Task: estimate the HSE06 result for the tetragonal NbCoSi (001) surface (P4/nmm, #129) (18.5 Å film).
Answer: work function 3.38 eV

Q: What does PET-OMAD-S (machine-learned potential) give for Lu on the La site (15-fold site) in orthorhombic La3Cu (Pnma, #62) (1 in 24)?
A: The substitution energy is 0.24 eV.

Task: estimate the WC result for tetragonal Sc7RuN8 (P4/mmm, #123) (far pair) (remark: doubtful: the smearing may have much effect on the result).
Answer: spin polarisation near the Fermi level -7.62 %, net spin moment of the cell 0.744 μB and largest spin moment on one atom 0.269 μB

Q: What does r²SCAN give for the (010) surface of Sc3CoCu2 (Cmmm) (20.2 Å film)?
A: The net moment is 0.02 μB/atom.

Task: estimate the r²SCAN+SOC result for the (11-20) surface of BaZn2Al (R-3m) (6.6 Å film).
Answer: density of states within about 0.2 eV of the Fermi level 0.492 states/eV per atom

Task: estimate the r²SCAN result for the rhombohedral Ag2GaAl4 (11-20) surface (R-3m, #166) (6.0 Å film).
Answer: surface energy 0.84 J/m2

Q: What does r²SCAN+D3(BJ)-ATM give for ZrCuGa (P-6m2)?
A: The density of states within about 0.4 eV of the Fermi level is 0.398 states/eV per atom.

Task: estimate the MACE-MPA-0+D3(BJ) (machine-learned potential) result for WSeS (Cm).
Answer: bulk modulus 60 GPa

Q: What does SevenNet-l3i5 (machine-learned potential) give for a neutral Si vacancy in YRhPtSi2 (I-4m2) (25-atom cell, from the pure elements)?
A: The defect formation energy is 1.93 eV.

Task: estimate the r²SCAN-L result for orthorhombic CsLi2Sb (Pmmn, #59) (remark: doubtful).
Answer: hole mass (harmonic mean over directions) 0.413 m_e

Q: What does WC give for monoclinic SrPd3P (C2/m, #12)?
A: The density of states within about 0.4 eV of the Fermi level is 0.420 states/eV per atom.

Task: estimate the r²SCAN result for the trigonal CoPd4Ni3 (11-20) surface (P3m1, #156) (6.6 Å film).
Answer: work function 4.54 eV

Q: What does PET-OMat-S (machine-learned potential) give for the monoclinic ordered In0.6Ga0.4P0.6Sb0.4 (010) surface (Cm, #8) (4.2 Å film)?
A: The surface energy is 0.36 J/m2.

Q: What does SevenNet-0 (machine-learned potential) give for Sc4S5Se (C2/m)?
A: The volume is 22.6 Å³/atom.

Q: What does PBEsol give for orthorhombic ScAsSe (Pnma, #62)?
A: The calculated gap between filled and empty levels is 0.000 eV.

Measurements on bulk LiLuF4 (scheelite, I41/a) find a band gap of 11.0 eV.
Task: estimate the HISS+SOC result for the scheelite LLF (001) surface (10.5 Å film).
Answer: calculated smallest direct gap 9.908 eV

Task: estimate the r²SCAN+SOC result for Pb substituting for Sb in Zr6RhSb2 (P31m) (1 in 6) (remark: doubtful: it includes the strain energy of another functional's geometry).
Answer: substitution energy 1.32 eV

Task: estimate the PBEsol result for Se on the O site (site 2 of 2) in monoclinic gold(III) phosphate (AuPO4) (C2/c, #15) (6.25% Se).
Answer: lattice constant a 7.394 Å, lattice constant b 6.725 Å, lattice constant c 7.648 Å, mean distance from the doped site to its nearest neighbour 2.191 Å and change in volume per atom 7.636 %

Task: estimate the PBEsol result for a neutral Al interstitial in In3Al3PAs5 (P1) (36-atom cell, from the pure elements) (remark: doubtful).
Answer: defect formation energy 2.67 eV

Task: estimate the WC result for orthorhombic CaZnSe2 (Cmmm, #65).
Answer: volume 30.0 Å³/atom

Q: What does PBEsol give for a neutral Se-on-Au antisite in K3AuSe2 (R-3c) (24-atom cell)?
A: The calculated widest gap near the Fermi level is 2.085 eV and the calculated gap between filled and empty levels is 0.000 eV.

Task: estimate the r²SCAN result for the (11-20) surface of Ti2RhN (R-3m) (7.3 Å film).
Answer: surface energy 2.35 J/m2

Task: estimate the PBEsol result for the rhombohedral Au4In2Sb (11-20) surface (R-3m, #166) (7.2 Å film).
Answer: surface energy 0.62 J/m2

Q: What does vdW-DF-C09 give for the (11-20) facet of rhombohedral potassium hexafluoroosmate(V) (KOsF6) (R-3, #148) (7.5 Å film)?
A: The electron affinity is 5.99 eV.

Q: What does rVV10 give for K on the vanadium site (9-fold site) in beta-vanadium(V) oxide (P21/m, #11) (1 in 8)?
A: The mean distance from the doped site to its nearest neighbour is 2.601 Å and the change in volume per atom is 19.63 %.

Q: What does r²SCAN give for a neutral Th-on-In antisite in Th2Pd2In (P4/mbm) (30-atom cell, from the pure elements)?
A: The defect formation energy is 1.83 eV.

Q: What does HSE06 give for a neutral Zr vacancy in monoclinic ordered Zr0.5Ti0.5Sb (P21, #4) (32-atom cell)?
A: The density of states within about 0.4 eV of the Fermi level is 0.458 states/eV per atom.

Q: What does PET-OMat-S (machine-learned potential) give for the tetragonal CrCo5Ga4 (101) surface (P4/mmm, #123) (8.3 Å film)?
A: The surface energy is 2.23 J/m2.

Q: What does HSE06 give for a neutral Al-on-Co antisite in ScCo4Al8 (I4/mmm) (26-atom cell)?
A: The density of states within about 0.4 eV of the Fermi level is 0.313 states/eV per atom.

Q: What does rev-vdW-DF2 give for trigonal ordered W0.75Mo0.25S0.75Se1.25 (P3m1, #156)?
A: The calculated widest gap near the Fermi level is 0.510 eV and the calculated gap between filled and empty levels is 0.510 eV.

Q: What does PBEsol give for La2NiAu2 (C2/m)?
A: The calculated band gap is 0.00 eV.

As measured, Mn2Ga5 (P4/mbm) has an ordered moment of 1.777 μB (for Mn, neutron diffraction).
Task: estimate the r²SCAN result for Mn2Ga5 (P4/mbm).
Answer: density of states within about 0.4 eV of the Fermi level 0.335 states/eV per atom, spin polarisation near the Fermi level 12.70 % and largest spin moment on one atom 2.770 μB